Crystal & Space group & Theory & Optical permittivity ε_opt & Lowest Γ-point optical vibrational wavenumber [cm⁻¹] & max. Gamma-point phonon frequency (incl. LO/TO splitting) [cm⁻¹] & expt. \\
\hline
Bi12SiO20 & I23 & DFT-HSE06 & 5.23 & 34 & 853 & electronic permittivity = 5.7 (long-wavelength limit of the refractive index squared) \\